Calculated properties

sulvanite Cu3NbS4; TASK; theoretical excess of the least direct gap over the band gap in TASK: 0.34 eV
LaPaS4 (lanthanum protactinium sulfide) in No. 166; DFT (r2SCAN); net magnetic moment: 0.0 μB/atom
Ga4SiSb2Te in No. 121, temperature: 300, mass of: Si, mass: 72.6; Boltzmann equation in r2SCAN+rVV10, with Si's mass set to 72.6; share of the lattice thermal conductivity that is tunnelling between modes at 300 K by the Boltzmann equation in r2SCAN, with one element's mass changed: 0.76 %; share of the heat-carrying phonons' scattering that is by four-phonon collisions at 300 K by the Boltzmann equation in r2SCAN, with one element's mass changed: 10.2 %; free path beyond which half of the heat is carried at 300 K by the Boltzmann equation in r2SCAN, with one element's mass changed: 126.9 nm; lattice thermal conductivity along a at 300 K by the Boltzmann equation in r2SCAN, with one element's mass changed: 13.42 W/(m K); lattice thermal conductivity along b at 300 K by the Boltzmann equation in r2SCAN, with one element's mass changed: 13.42 W/(m K); lattice thermal conductivity along c at 300 K by the Boltzmann equation in r2SCAN, with one element's mass changed: 12.46 W/(m K)
zinc-blende CdTe, temperature: 300; DFT (r2SCAN); lattice thermal conductivity in its best direction at 300 K by the Boltzmann equation in r2SCAN: 6.14 W/(m K); mean lattice thermal conductivity with one isotope of each element at 300 K by the Boltzmann equation in r2SCAN: 6.27 W/(m K); share of the heat-carrying phonons' scattering that is by four-phonon collisions at 300 K by the Boltzmann equation in r2SCAN: 29.7 %; free path beyond which half of the heat is carried at 300 K by the Boltzmann equation in r2SCAN: 185.2 nm; lattice thermal conductivity along a at 300 K by the Boltzmann equation in r2SCAN: 6.14 W/(m K); lattice thermal conductivity along b at 300 K by the Boltzmann equation in r2SCAN: 6.14 W/(m K); vs expt.: thermal conductivity = 7.5 W/(m K) (300 K)
intermetallic MoPd7 in No. 123; DFT (r2SCAN); formation energy: -0.1 eV/atom
CrMnB2 (chromium manganese boride) in No. 38; DFT (r2SCAN); net magnetic moment: 0.0 μB/atom
Sr3Ni4Cu2P6 (strontium nickel copper phosphide) in No. 71; DFT (r2SCAN); formation energy: -0.8 eV/atom
ordered Mg0.5Zn0.5Al in No. 63; r2SCAN, with independent particles; film's extinction coefficient k at 365 nm: 4.29; film's refractive index n at 365 nm: 1.03
BeB2C2 in No. 59; hybrid DFT (HSE06); theoretical band gap: 1.1 eV
Zr2O (zirconium oxide) in No. 164, (01-11)-oriented surface; DFT (r2SCAN); work function: 3.3 eV
Bi2TiO5 (bismuth titanium oxide) in No. 36; r2SCAN, from the elastic constants; longitudinal sound speed of a polycrystal: 3.54 km/s; shear sound speed of a polycrystal: 2.31 km/s; Debye temperature from the elastic constants: 300 K
UAl in Cmcm, (021) surface; DFT (r2SCAN); work function: 3.9 eV
chalcopyrite LiInTe2 in No. 122; hybrid DFT (HSE06); volume: 33 Å³/atom
PtAs (platinum arsenide) in No. 164; the Boltzmann equation for a metal (r2SCAN, scaled by Ziman's formula, with PBEsol's spin-orbit correction); phonon-limited resistivity at 77 K by Ziman's formula: 1.95 μΩ cm
intermetallic Zr6ZnBi2 in No. 189; DFT (r2SCAN); bulk modulus: 108 GPa
Ni5Se8 in F-43m; r2SCAN+rVV10; volume: 18 Å³/atom
In2Mo3O12 (indium molybdenum oxide) in No. 60; r2SCAN with independent particles and HSE06's gap, at 589 nm; birefringence at 589 nm, if that lies below the direct gap: 0.009; refractive index at 589 nm, if that lies below the direct gap: 1.85
intermetallic Ca2Au3In5 in No. 36; r2SCAN+rVV10; formation energy: -0.6 eV/atom
RaNb7O9 (radium niobium oxide) in No. 123; Ziman's formula (on r2SCAN's electron-phonon coupling, with PBEsol's spin-orbit correction); rise of the phonon-limited resistivity with temperature at 300 K: 0.412 % per K
Zr2Se3 (zirconium selenide) in No. 12; r2SCAN+rVV10; formation energy: -1.6 eV/atom
Cu5(SeO3)4Cl2 in No. 14; r2SCAN+U; formation energy: -0.9 eV/atom
CaInN (calcium indium nitride) in No. 129; r2SCAN+rVV10; net magnetic moment: 0.0 μB/atom
CuIn2AsS2 in I-4m2; Boltzmann equation in r2SCAN (remark: without scattering by electrons); ratio of the best direction's lattice thermal conductivity to the worst's at 300 K by the Boltzmann equation in r2SCAN: 1.39; lattice thermal conductivity in its worst direction at 300 K by the Boltzmann equation in r2SCAN: 4.92 W/(m K); mean lattice thermal conductivity in r2SCAN at 300 K: 6.2 W/(m K)
intermetallic Ta2Ni9Cu in No. 12; DFT (r2SCAN); volume: 12 Å³/atom